Calculated properties

When V2WO6 (P42/mnm) is measured, the ordered moment is 0.9 μB (for V, neutron powder diffraction). HSE06 predicts that trirutile V2WO6 has a maximum local moment m_max of 1.52 μB, a saturation magnetization of 0.00 T and an energetic preference for ferromagnetism over the lowest-lying alternative ordering of -30 meV per magnetic atom.
r²SCAN gives Nb6RhAu (space group Pm-3) a ρ of 10.23 g/cc, an energy relative to competing phases of 2 meV per atom, an energy of cohesion of 6.15 eV/atom and a total density of states (TDOS) at E_F of 0.87 per eV per atom.
an independent-particle absorption spectrum (r2SCAN+U, shifted to HSE06's gap) predicts that FeAlO(PO4) (space group P21/c, No. 14) (gap: HSE06, wavelength: 589, thickness: 500) has a calculated energy of the absorption threshold above the fundamental gap of 0.60 eV, a refractive index n (λ = 589 nm) of 1.63 and a birefringence Δn at 589 nm of 0.026.
r²SCAN gives magnesium pyrosulfate (space group P212121, No. 19) a formation energy per atom of -1.77 eV/atom.
r²SCAN predicts that ZrPd2Cu (space group Pmmn, No. 59) has a formation energy per atom of -0.61 eV/atom.
r²SCAN predicts that the (10-12) surface of Lu3P2S (space group P-3m1) has a non-dissociative NH3 adsorption energy with the r2SCAN functional of -1.07 eV.
In experiments on Mn2CoSn (F-43m), the saturation moment per atom is 0.745 μB (polycrystal, 5 K, SQUID). r²SCAN predicts that Mn2CoSn (space group Imm2, No. 44) has a magnetic moment of 0.00 Bohr magnetons per atom.
r2SCAN+rVV10 predicts that AgCd2GaTe2S2 (space group Cm, No. 8) has a magnetic moment of 0.00 Bohr magnetons per atom.
r²SCAN gives Ti18Pt42F (space group C2/m) (no spin) a formation energy per atom of -0.92 eV/atom.
RPBE predicts that La5PSe4 (10-110) (space group R-3m, No. 166) has a ΔE_N (RPBE) of -0.01 eV.
PBEsol gives NbPtGe (space group Pnma, No. 62) a magnetic moment of 0.00 Bohr magnetons per atom.
HSE06 predicts that PtSiS (space group Pca21) has a magnetic moment of 0.00 Bohr magnetons per atom.